Computed values

Q: What does PBE0 give for ordered Au$_2$S$_{0.5}$Se$_{0.5}$ [Amm2, orthorhombic]?
A: The calculated E$_g$ (direct) is 1.713 eV.

Task: estimate the DFT-PBEsol result for InSc$_2$YN$_4$ [P2/m, monoclinic].
Answer: calculated E$_g$ (direct) 0.693 eV

Task: estimate the DFT-PBEsol result for half-Heusler BiNiY [F-43m, cubic] (remark: doubtful).
Answer: calculated E$_g$ (direct) 0.861 eV

Task: estimate the DFT (LDA) result for SbBiN2O [Cc] (+5.4% shear strain between [010] and [001]).
Answer: calculated E$_g$ (direct) 0.538 eV

Q: What does PBE0@PBE give for GeSn$_3$S$_5$Se$_3$ [Pm, monoclinic]?
A: The calculated E$_g$ (direct) is 1.868 eV.

In the lab, GaY3O6 (Cmc21) shows a band gap of 5.49 eV (powder, UV-visible absorption).
Task: estimate the GLLB-SC result for GaY$_3$O$_6$ [Cmc2$_1$, orthorhombic].
Answer: calculated E$_g$ (direct) 6.692 eV

Q: What does DFT-PBE give for a 2D slab of Sb$_2$OTe$_2$ (isotropic in-plane strain of +1.5%)?
A: The calculated E$_g$ (direct) is 1.118 eV.

Task: estimate the GW (G0W0 from PBE) result for Na$_2$H$_2$SbCl [Pm, monoclinic] (pressure: 4 GPa).
Answer: calculated E$_g$ (direct) 1.906 eV

Task: estimate the hybrid DFT (HSE06) result for AlInCu$_2$O$_4$ [P-3m1, trigonal].
Answer: calculated E$_g$ (direct) 3.348 eV

Q: What does DFT-PBE give for PtTlCsCl$_3$Br$_3$ [R3m, rhombohedral]?
A: The calculated E$_g$ (direct) is 1.646 eV.

Measurements on La2O3 (C-form, Ia-3) find an optical gap of 5.6 eV (film, onset of strong absorption, UV absorption edge).
Task: estimate the vdW-DF-C09 result for A-La$_2$O$_3$.
Answer: calculated E$_g$ (direct) 3.874 eV

Q: What does DFT-PBEsol give for SrCaZrTiO6 [F-43m]?
A: The calculated E$_g$ (direct) is 2.409 eV.